First-principles data

Formula  Symmetry  Case  expt.  Theory  Remark  Calculated electronic band gap [eV]
PbSnO3  C2/m  +1.5% biaxial strain in the (001) plane  unstrained PbSnO3 (Fd-3m): band gap = 2.8 eV (powder, UV-vis diffuse reflectance)  revPBE0  doubtful: the k-points may have missed a band edge, or a crossing of bands  3.79